BeZn3S2Se2 (space group Cmm2), neutral Se vacancy, 32-atom cell by evGW0@PBEsol → theoretical width of the largest electronic gap close to EF 3.246 eV, theoretical E_LUMO − E_HOMO 3.246 eV
Ga7AlTe4Se4 (space group P3m1), Ge substituting for Ga (site 5 of 7), 1 in 21 by HSE06+D3(BJ) → theoretical width of the largest electronic gap close to EF 0.766 eV, theoretical E_LUMO − E_HOMO 0.000 eV, largest local magnetic moment (spin contribution) 0.074 μB
CaB2SiO6 (space group R-3), S substituting for O, 4.17% S by HSE06 → theoretical width of the largest electronic gap close to EF 5.981 eV, theoretical E_LUMO − E_HOMO 5.981 eV
Sc4InAl3N8 (space group R3m, rhombohedral), Mg on the Sc site (Mg(Sc)) (site 2 of 4), with 25% magnesium by rSCAN → theoretical width of the largest electronic gap close to EF 1.591 eV, theoretical E_LUMO − E_HOMO 0.000 eV
Zr2TiS3Se3, Sn on the Zr site (Sn(Zr)) (next to 3 S and 3 Se) in a sheet, substitution level 1/6 by HSE06 → theoretical width of the largest electronic gap close to EF 0.771 eV, theoretical E_LUMO − E_HOMO 0.771 eV
RbAuS2O8 (space group P-1, triclinic), neutral O monovacancy (V(O)) (site 2 of 4), periodic cell with 36 atoms by r2SCAN50 → theoretical width of the largest electronic gap close to EF 6.625 eV, theoretical E_LUMO − E_HOMO 6.625 eV
K2LaO6At (space group Fm-3m, cubic), Te on the At site (Te(At)), substitution level 1/4 by TASK → theoretical width of the largest electronic gap close to EF 2.205 eV, theoretical E_LUMO − E_HOMO 0.000 eV
chalcopyrite magnesium germanium diphosphide, Ta on the Mg site (Ta(Mg)), with 25% tantalum by r2SCAN+D3(BJ) → theoretical width of the largest electronic gap close to EF 0.536 eV, theoretical E_LUMO − E_HOMO 0.000 eV [measured: undoped MgGeP2 (sphalerite, F-43m): band gap 2.0 eV]
Li3LuBr6 (space group C2, monoclinic), neutral Lu monovacancy (V(Lu)), periodic cell with 50 atoms by HISS → theoretical width of the largest electronic gap close to EF 3.552 eV, theoretical E_LUMO − E_HOMO 0.117 eV, total spin moment ms of the cell 1 μB, largest local magnetic moment (spin contribution) 0.201 μB
K5CoSeO2 (space group P4/mmm), Sb substituting for Se, 1 in 4 by HSE06 (remark: doubtful: the result may owe much to the strain of another method's geometry) → theoretical width of the largest electronic gap close to EF 1.744 eV, theoretical E_LUMO − E_HOMO 0.200 eV
CaLu2O4 (space group Cmcm, orthorhombic), Ag on the Ca site (Ag(Ca)), substitution level 1/4 by HSE06 → theoretical width of the largest electronic gap close to EF 3.031 eV, theoretical E_LUMO − E_HOMO 1.494 eV, total spin moment ms of the cell 1 μB, largest local magnetic moment (spin contribution) 0.408 μB
discandium trisulfide (space group Fddd, orthorhombic) by r2SCAN+D3(BJ) → theoretical width of the largest electronic gap close to EF 1.377 eV, theoretical E_LUMO − E_HOMO 1.377 eV [measured: band gap 2.8 eV]
Pb2Cd5Te7 (space group P1, triclinic), neutral Te monovacancy (V(Te)) (site 7 of 7), periodic cell with 28 atoms by r2SCAN → theoretical width of the largest electronic gap close to EF 1.286 eV, theoretical E_LUMO − E_HOMO 1.286 eV
Ba2NbIrO6 (space group Fm-3m, cubic), K on the Ba site (K(Ba)), substitution level 1/8 by r2SCAN → theoretical width of the largest electronic gap close to EF 1.589 eV, theoretical E_LUMO − E_HOMO 0.000 eV
LiVF6 (space group C2/m, monoclinic), O on the F site (O(F)) (site 2 of 2), with 2.78% oxygen by PBEsol → theoretical width of the largest electronic gap close to EF 1.307 eV, theoretical E_LUMO − E_HOMO 0.893 eV
demicheleite-(Cl) (BiSCl) (space group Pnma), Sb substituting for S, 12.5% Sb by LDA → theoretical width of the largest electronic gap close to EF 0.848 eV, theoretical E_LUMO − E_HOMO 0.000 eV [measured: undoped BiSCl (Pnma): band gap 1.89 eV (experimental value quoted from Springer Materials)]
Fr2AgGaF6 (space group Fm-3m, cubic) by HISS → theoretical width of the largest electronic gap close to EF 5.779 eV, theoretical E_LUMO − E_HOMO 5.779 eV
4H-zinc monosulfide (space group P6_3mc, hexagonal), W on the Zn site (W(Zn)) (site 1 of 2), substitution level 1/16 by HSE06 → theoretical width of the largest electronic gap close to EF 2.152 eV, theoretical E_LUMO − E_HOMO 0.763 eV [measured: undoped ZnS (4H, P63mc): band gap 3.85 eV]
MgTl2SnS4 (space group I-42m, tetragonal), Ga on the Sn site (Ga(Sn)), substitution level 1/4 by HSE06 → theoretical width of the largest electronic gap close to EF 1.298 eV, theoretical E_LUMO − E_HOMO 0.000 eV
CoPtF6 (space group R-3, rhombohedral) by SCAN+rVV10 → theoretical width of the largest electronic gap close to EF 1.695 eV, theoretical E_LUMO − E_HOMO 1.695 eV
zirconium orthogermanate (space group I4_1/a, tetragonal), Zn on the Ge site (Zn(Ge)), substitution level 1/4 by HSE06 → theoretical width of the largest electronic gap close to EF 4.365 eV, theoretical E_LUMO − E_HOMO 0.133 eV, total spin moment ms of the cell 2 μB, largest local magnetic moment (spin contribution) 0.554 μB
Ruddlesden–Popper Sr3Ti2O7 (space group I4/mmm, tetragonal), S on the O site (S(O)) (site 1 of 3), substitution level 1/28 by r2SCAN+rVV10 → theoretical width of the largest electronic gap close to EF 1.855 eV, theoretical E_LUMO − E_HOMO 1.855 eV [measured: undoped Sr3Ti2O7 (I4/mmm): band gap 3.14 eV (powder, UV-visible diffuse reflectance)]
ScPbIO6 (space group P312, trigonal), neutral O monovacancy (V(O)), periodic cell with 27 atoms by PBEsol → theoretical width of the largest electronic gap close to EF 1.762 eV, theoretical E_LUMO − E_HOMO 1.762 eV
Ga3AlN4 (space group Pmm2), neutral Ga-on-Al antisite, 32-atom cell by B3LYP → theoretical width of the largest electronic gap close to EF 3.932 eV, theoretical E_LUMO − E_HOMO 3.932 eV [measured: Al0.25Ga0.75N (alloy, amorphous): optical gap 4.1 eV (film, from transmission cutoff near 300 nm, UV-visible transmission)]